According to DFT-r2SCAN, YMn3B2 (P6/mmm) has a largest atomic magnetic moment of 2.39 μB, a magnetic polarization J of 1.07 T, a magnitude of the spin polarisation P at the Fermi energy of 53 % and an energy advantage of parallel spin alignment over the best alternative arrangement of 44.5 meV per magnetic atom.
At the DFT-r2SCAN level, Y5CoGe3 (P6_3/mcm, No. 193) shows a largest atomic magnetic moment of 1.33 μB, a magnetic polarization J of 0.01 T, a magnitude of the spin polarisation P at the Fermi energy of 60 % and an energy advantage of parallel spin alignment over the best alternative arrangement of 36 meV per magnetic atom.
According to DFT-r2SCAN, AgBaF4 (I4/mcm) has a largest atomic magnetic moment of 0.57 μB, a magnetic polarization J of 0.00 T and an energy advantage of parallel spin alignment over the best alternative arrangement of -2 meV per magnetic atom.
According to DFT-r2SCAN, YMnO3 (P63cm) (remark: the magnetic order is undecided) has a largest atomic magnetic moment of 3.17 μB, a magnetic polarization J of 0.25 T and an energy advantage of parallel spin alignment over the best alternative arrangement of -39 meV per magnetic atom. In the lab, YMnO3 (P63cm) shows an ordered moment of 3.24 μB (hexagonal, for Mn, 6 K, neutron powder diffraction). In the lab, YMnO3 (hexagonal, P63cm) shows a saturation moment per atom of 0.04 μB (in a saturating field, average per Mn over oxygen-deficient strained film on Al2O3 with coexisting ferromagnetic and antiferromagnetic regions, SQUID magnetometry).